Simulation summary

| formula | space group | case | lab value | method | remark | theoretical electronic band gap [eV] |
|---|---|---|---|---|---|---|
| NaCl-type BaTe | - | - | - | r2SCANh | - | 2.34 |
| ordered Ge0.25Si0.75 | P3m1, trigonal | - | - | HSE06 | - | 1.00 |
| intermetallic PtAu | P4/mmm, tetragonal | m/n superlattice, m = 1, n = 1 | Au0.5Pt0.5 (alloy): band gap = 0 eV (metallic, no gap) | GGA-PBE | - | 0.00 |
| 2H-WSe2 | - | - | band gap = 1.16 eV (single crystal, indirect, photocurrent spectroscopy) | GW (G0W0 from PBE) | doubtful | 1.26 |
| Zn2SSe | Pmc21 | - | - | HSE06@PBE | - | 2.60 |
| Pd2Ni2SeSTe2 | P3m1 | 1 + 1 superlattice | - | PBE+D2 | - | 0.00 |
| ordered KCl0.5Br0.5 | R-3m, rhombohedral | - | - | LDA | - | 4.48 |
| potassium lanthanum titanium oxide KLaTi2O6 | P4/mmm, tetragonal | - | - | HSE06 | - | 3.33 |
| 4H-ZnSe | P63mc | - | ZnSe (F-43m): band gap = 2.6 eV (0 K) | GGA-PBEsol | - | 1.26 |
| Bi2Te3 | - | sheet, two layers, parallel, Te over Bi | - | HSE06 | - | 1.05 |
| lead bromide PbBr2 | - | two-dimensional crystal, bilayer, 180° twist, Br on top of Pb | - | rev-vdW-DF2 | - | 2.65 |
| ordered Ge0.5Sn0.25Si0.25O2 | P1, triclinic | m/n superlattice, m = 2, n = 2 | - | HSE03 | - | 4.49 |
| SrTiO3 | P4mm | - | SrTiO3 (Pm-3m): band gap = 3.2 eV (powder, photoelectrochemical photocurrent spectrum) | HSE06 | - | 3.29 |
| Li4GaBSb2 | R-3m, rhombohedral | m/n superlattice, m = 1, n = 1 | - | r²SCAN | - | 0.00 |
| BiSbTe3 | - | two-dimensional crystal, 2L, θ = 180°, Te aligned over a deeper Te atom | - | HSEsol | - | 0.74 |
| GeC3 | P-4m2, tetragonal | - | - | HSE06@PBE | - | 2.27 |